{"compound": "As2Se3", "space_group": "Pnma", "system": "(101) surface, ending in Se over Se, from the bulk band edges", "method": "HSE", "ionization energy [eV]": 5.90}
{"compound": "Co21GaCrB6", "space_group": "Fm-3m, cubic", "system": "random mixed crystal", "method": "r²SCAN", "volume [Å³/atom]": 9.7}
{"compound": "HoCrB4", "space_group": "Pbam", "system": "(100) surface, ending in B (out of HoCrB2) over B, HoCrB (out of HoCrB2) and B", "method": "r²SCAN", "work function [eV]": 4.44}
{"compound": "Pb4O(BO3)(PO4)", "space_group": "P2_1/c, monoclinic", "system": "boron vacancy (V_B), under the most favorable growth conditions for the defect", "method": "r²SCAN with HSE06 band edges", "formation energy with Fermi level in mid gap [eV]": 1.71}
{"compound": "barium titanium oxide BaTi2O5", "space_group": "Pnma, orthorhombic", "system": "barium vacancy (V_Ba), under the most favorable growth conditions for the defect", "method": "r²SCAN with HSE06 band edges", "formation energy with Fermi level in mid gap [eV]": 2.30}
{"compound": "zinc indium selenide Zn3In2Se6", "space_group": "R3, rhombohedral", "system": "self-trapped hole (STH)", "method": "r²SCAN+rVV10", "remark": "no self-trapped carrier was found", "trapping energy [eV]": 0.00}
{"compound": "HfO2", "space_group": "P42/nmc", "system": "self-trapped hole", "method": "r²SCAN", "trapping energy [eV]": 0.58, "level above valence band [eV]": 2.12, "distortion energy [eV]": 1.54, "hopping barrier [eV]": 0.04}
{"compound": "(0001) As2Te2S surface", "space_group": "R-3m, rhombohedral", "system": "outermost layer Te, subsurface As, from the bulk band edges", "method": "HSE", "electron affinity [eV]": 4.00}
{"compound": "(1 1 1) Heusler Co2FeGa surface", "system": "outermost layer Co, subsurface Fe and, on the other side, outermost layer Ga, subsurface Co", "method": "r²SCAN", "mean surface energy [J/m²]": 2.68, "mean tensile surface stress averaged over directions [N/m]": 1.8}
{"compound": "fergusonite YTaO4", "space_group": "C2/c, monoclinic", "method": "r²SCAN", "energy of formation [eV/atom]": -3.56, "lab value": "formation enthalpy -2067 kJ/mol (powder, 298 K, oxide melt solution calorimetry)"}
{"compound": "Cd2(SO4)(OH)2", "space_group": "C2/c, monoclinic", "system": "substitutional indium impurity at the cadmium site (In_Cd), under the most favorable growth conditions for the defect", "method": "r²SCAN with HSE06 band edges", "remark": "further charges may be stable", "formation energy with Fermi level in mid gap [eV]": -0.20}
{"compound": "EuC2", "space_group": "I4/mmm", "system": "(101) surface, ending in half a plane of C over half a plane of C and Eu", "method": "r²SCAN", "surface energy [J/m2]": 1.38}
{"compound": "MgSnAsP", "space_group": "I2_12_12_1, orthorhombic", "system": "substitutional chromium impurity at the tin site (Cr_Sn)", "method": "r²SCAN+rVV10 with HSE06 band edges", "unpaired electrons (charge +1)": 1, "unpaired electrons (charge 0)": 2, "unpaired electrons (charge -1)": 3}
{"compound": "chromium vanadium telluride Cr2VTe4", "space_group": "C2/m, monoclinic", "system": "(1 0 0) face, outermost layer a half-occupied layer of V, subsurface Te", "method": "r²SCAN", "moment within spheres of topmost atoms (V) [μB]": 2.55, "moment within spheres of topmost atoms (Cr) [μB]": 3.30}
{"compound": "Cu2PdTe6", "space_group": "P-31m", "method": "r²SCAN+rVV10", "exfoliation energy [meV/Å²]": 54.2, "exfoliation energy [meV/atom]": 250, "layer states at Fermi level [per eV per atom]": 0.82, "layer work function [eV]": 4.99, "layer thickness between outermost nuclei [Å]": 3.09}
{"compound": "BiSnSbO6", "space_group": "P-31c, trigonal", "system": "antisite tin on the bismuth sublattice (Sn_Bi)", "method": "r²SCAN with HSE06 band edges", "remark": "further charges may be stable", "emission width at 300 K (hole capture at charge -1) [eV]": 0.56}
{"compound": "Tl3Cu3Ta2S8", "space_group": "C2", "system": "Ta vacancy", "method": "r²SCAN+rVV10 with HSE06 band edges", "remark": "further charges may be stable", "transition level above valence band (-3/-5) [eV]": 2.09, "transition level below conduction band (-3/-5) [eV]": 0.53}
{"compound": "(1 0 -2) Magnéli phase V5O9 surface", "space_group": "P-1, triclinic", "system": "outermost layer 2 O, subsurface O, 2 O and O", "method": "r²SCAN", "work function [eV]": 4.56}
{"compound": "zircon-type LuVO4", "space_group": "I4_1/amd, tetragonal", "system": "native vanadium interstitial", "method": "r²SCAN with HSE06 band edges", "transition level above valence band (+5/+4) [eV]": 0.70, "transition level below conduction band (+5/+4) [eV]": 3.78, "transition level above valence band (+4/+3) [eV]": 1.15, "transition level below conduction band (+4/+3) [eV]": 3.33, "transition level above valence band (+3/+2) [eV]": 2.10, "transition level below conduction band (+3/+2) [eV]": 2.38}
{"compound": "YNiIn2", "space_group": "Cmcm", "system": "(010) surface, ending in Y over 2 In", "method": "r²SCAN", "tensile surface stress averaged over directions [N/m]": 0.2}
{"compound": "Li4InAsO6", "space_group": "C2", "system": "Li vacancy, site 2a at 0 0.29 0", "method": "r²SCAN with HSE06 band edges", "remark": "further charges may be stable", "unpaired electrons (charge 0)": 1, "unpaired electrons (charge -1)": 0.00}
{"compound": "Bi2Se2S", "space_group": "Pnma, orthorhombic", "system": "selenium vacancy (V_Se), Wyck. 4c, x/a = 0.22, y/b = 0.25, z/c = 0.3", "method": "r²SCAN+rVV10 with HSE06 band edges", "remark": "further charges may be stable", "transition level above valence band (+2/0) [eV]": 1.28, "transition level below conduction band (+2/0) [eV]": 0.25}
{"compound": "cobalt zinc carbide Co3ZnC", "space_group": "Pm-3m, cubic", "system": "(1 1 0) face, outermost layer CoZnC, subsurface 2 Co", "method": "r²SCAN", "work function [eV]": 4.50}
{"compound": "tantalum niobium boride TaNb2B4", "space_group": "Immm, orthorhombic", "system": "(0 1 1) face, outermost layer Nb, subsurface Ta", "method": "r²SCAN", "work function [eV]": 4.09}
{"compound": "(0001) Bi4As2Se3 surface", "space_group": "P-3m1, trigonal", "system": "outermost layer Se, subsurface Bi, from the bulk band edges", "method": "r²SCAN+rVV10", "ionization energy [eV]": 5.55}
{"compound": "titanium nickel germanide TiNiGe", "space_group": "Pnma, orthorhombic", "system": "(0 0 1) face, outermost layer Ni, subsurface Ge", "method": "r²SCAN", "work function [eV]": 4.50}
{"compound": "lanthanum iridium aluminum silicide La3IrAl3Si2", "space_group": "P-62m, hexagonal", "system": "(10-10) face, outermost layer La, subsurface Si", "method": "r²SCAN", "surface energy [J/m2]": 1.06}
{"compound": "zinc selenide ZnSe", "space_group": "F-43m, cubic", "system": "diffusion of zinc-site gallium via zinc vacancies, zinc-blende, q=-1", "method": "r²SCAN", "migration barrier (in all three dimensions) [eV]": 1.67, "top of the highest hop in which the guest moves [eV]": 1.67}
{"compound": "ZrMnRh2", "space_group": "P4/mmm", "system": "(001) surface, ending in ZrMn over 2 Rh and, on the other side, ending in 2 Rh over ZrMn", "method": "r²SCAN", "mean surface energy [J/m²]": 2.51, "mean tensile surface stress averaged over directions [N/m]": 1.2}
{"compound": "Ca2MgO3", "space_group": "P-3m1", "system": "La on Ca's site, in the growth that favours it most", "method": "r²SCAN with HSE06 band edges", "remark": "further charges may be stable", "formation energy with Fermi level in mid gap [eV]": -0.33}
{"compound": "orthorhombic MgGeN2", "system": "nitrogen vacancy (V_N), 4a (0.1, 0.14, 0.41)", "method": "r²SCAN with HSE06 band edges", "transition level above valence band (0/-1) [eV]": 3.34, "transition level below conduction band (0/-1) [eV]": 0.80}
{"compound": "baddeleyite (ZrO2)", "system": "magnesium-titanium pair (Mg_Zr–Ti_Zr)", "method": "PBE0", "remark": "the host may rearrange around Mg_Zr–Ti_Zr(+1)", "transition level above valence band (+1/0) [eV]": 0.74}